DFT results

Zr3Si3N8 in P-6 / PET-MAD-S 1.6+D3(BJ) (machine-learned potential) / elastic stiffness c44: 36.55 GPa / Poisson's ratio νH in the Hill approximation: 0.348 / polycrystalline longitudinal sound velocity: 6.242 km/s / transverse sound velocity vt of the polycrystalline aggregate: 3.012 km/s / elastic Debye temperature θD: 425.0 K
MnTiAsP in P3m1 / MACE-MPA-0 (machine-learned potential) / elastic stiffness c44: 111.2 GPa / Poisson's ratio νH in the Hill approximation: 0.162 / polycrystalline longitudinal sound velocity: 4.911 km/s / transverse sound velocity vt of the polycrystalline aggregate: 3.119 km/s / elastic Debye temperature θD: 409.3 K
La2FeAlO6 in P4/mmm / CHGNet 0.3.0 (machine-learned potential) / elastic stiffness c44: 81.08 GPa / Poisson's ratio νH in the Hill approximation: 0.299 / polycrystalline longitudinal sound velocity: 6.556 km/s / transverse sound velocity vt of the polycrystalline aggregate: 3.510 km/s / elastic Debye temperature θD: 514.5 K
L10 NiCu / EAM (force field) / elastic stiffness c44: 107.2 GPa / Poisson's ratio νH in the Hill approximation: 0.281 / polycrystalline longitudinal sound velocity: 5.229 km/s / transverse sound velocity vt of the polycrystalline aggregate: 2.886 km/s / elastic Debye temperature θD: 426.2 K
TiWAl in P-6m2 / EAM (force field) / elastic stiffness c44: 4.01 GPa / Poisson's ratio νH in the Hill approximation: 0.413
TiWAl6 in P4/mmm / EAM (force field) (remark: doubtful: it relaxed to a cell whose proportions differ from the given one's by over 8%) / elastic stiffness c44: 32.22 GPa
TiNb4Ru5 in P4/mmm / PET-OMat-S (machine-learned potential) / elastic stiffness c44: 61.10 GPa / Poisson's ratio νH in the Hill approximation: 0.373 / polycrystalline longitudinal sound velocity: 5.587 km/s / transverse sound velocity vt of the polycrystalline aggregate: 2.513 km/s / elastic Debye temperature θD: 336.4 K
ScBiO4 in I-4 / SevenNet-l3i5+D3(BJ) (machine-learned potential) / elastic stiffness c44: 6.77 GPa / Poisson's ratio νH in the Hill approximation: 0.246 / polycrystalline longitudinal sound velocity: 2.413 km/s / transverse sound velocity vt of the polycrystalline aggregate: 1.401 km/s / elastic Debye temperature θD: 151.8 K
CoAg in P-6m2 / MACE-MPA-0 (machine-learned potential) / elastic stiffness c44: 34.65 GPa
NbP (niobium phosphide) in I41md / AM05 / elastic stiffness c44: 107.8 GPa / Poisson's ratio νH in the Hill approximation: 0.266 / polycrystalline longitudinal sound velocity: 7.343 km/s / transverse sound velocity vt of the polycrystalline aggregate: 4.146 km/s / elastic Debye temperature θD: 550.3 K [experiment: C44 = 109 GPa (tetragonal non-centrosymmetric, single crystal, 77 K, ultrasound pulse-echo)]
TaMnP in P4/nmm / PET-OMat-S (machine-learned potential) / elastic stiffness c44: 110.9 GPa
SnHfO2S in P4/mmm / SevenNet-0 (machine-learned potential) / elastic stiffness c44: 25.84 GPa / Poisson's ratio νH in the Hill approximation: 0.303 / polycrystalline longitudinal sound velocity: 5.442 km/s / transverse sound velocity vt of the polycrystalline aggregate: 2.892 km/s / elastic Debye temperature θD: 373.2 K
Fe2Pt3Ni3 in P4mm / EAM (force field) / elastic stiffness c44: 97.19 GPa
Ni9Pt2Co in P4/mmm / EAM (force field) / elastic stiffness c44: 109.2 GPa
face-centered cubic rhodium / PBEsol / elastic stiffness c44: 207.4 GPa / Poisson's ratio νH in the Hill approximation: 0.255 / polycrystalline longitudinal sound velocity: 6.437 km/s / transverse sound velocity vt of the polycrystalline aggregate: 3.694 km/s / elastic Debye temperature θD: 511.4 K [experiment: C44 = 184 GPa (fcc, 300 K), Poisson's ratio = 0.26 (fcc, 298 K, annealed), longitudinal speed of sound = 6194 m/s, or 6.194 km/s (fcc), transverse speed of sound = 3.64 km/s (polycrystal), Debye temperature = 512 K (compiled low-temperature limit)]
Mg3CdZn2O6 in P3m1 / SevenNet-l3i5 (machine-learned potential) / elastic stiffness c44: 32.34 GPa
GeSi7C8 in R3m / SevenNet-l3i5 (machine-learned potential) / elastic stiffness c44: 107.1 GPa / Poisson's ratio νH in the Hill approximation: 0.247 / empirically estimated Vickers hardness: 18.86 GPa / polycrystalline longitudinal sound velocity: 10.25 km/s / transverse sound velocity vt of the polycrystalline aggregate: 5.943 km/s / elastic Debye temperature θD: 890.5 K
AlVC2 in R3m / PET-OMat-S (machine-learned potential) / elastic stiffness c44: 50.77 GPa / Poisson's ratio νH in the Hill approximation: 0.346 / polycrystalline longitudinal sound velocity: 8.218 km/s / transverse sound velocity vt of the polycrystalline aggregate: 3.984 km/s / elastic Debye temperature θD: 582.3 K
LiIn in Pm-3m, same cell size and shape as LiPb / r2SCAN / elastic stiffness c44: 27.45 GPa / Poisson's ratio νH in the Hill approximation: 0.264
WVN2 in P3m1 / MACE-MPA-0 (machine-learned potential) / elastic stiffness c44: 15.76 GPa
LiBaGaF6 in P312 / PET-MAD-S 1.6 (machine-learned potential) / elastic stiffness c44: 32.78 GPa
ZrGe4SiN8 in R3m / PET-OMAD-S (machine-learned potential) / elastic stiffness c44: 99.32 GPa / Poisson's ratio νH in the Hill approximation: 0.285 / polycrystalline longitudinal sound velocity: 8.106 km/s / transverse sound velocity vt of the polycrystalline aggregate: 4.445 km/s / elastic Debye temperature θD: 677.1 K
La2MnN2Cl2 in I4/mmm / MACE-MPA-0 (machine-learned potential) (remark: doubtful: it relaxed to a cell whose proportions differ from the given one's by over 8%) / elastic stiffness c44: 15.20 GPa / Poisson's ratio νH in the Hill approximation: 0.218 / polycrystalline longitudinal sound velocity: 3.757 km/s / transverse sound velocity vt of the polycrystalline aggregate: 2.256 km/s / elastic Debye temperature θD: 276.2 K
Hg2Mn4Se5Te in P3m1 / SevenNet-l3i5 (machine-learned potential) / elastic stiffness c44: 10.42 GPa / Poisson's ratio νH in the Hill approximation: 0.399 / polycrystalline longitudinal sound velocity: 3.169 km/s / transverse sound velocity vt of the polycrystalline aggregate: 1.298 km/s / elastic Debye temperature θD: 143.2 K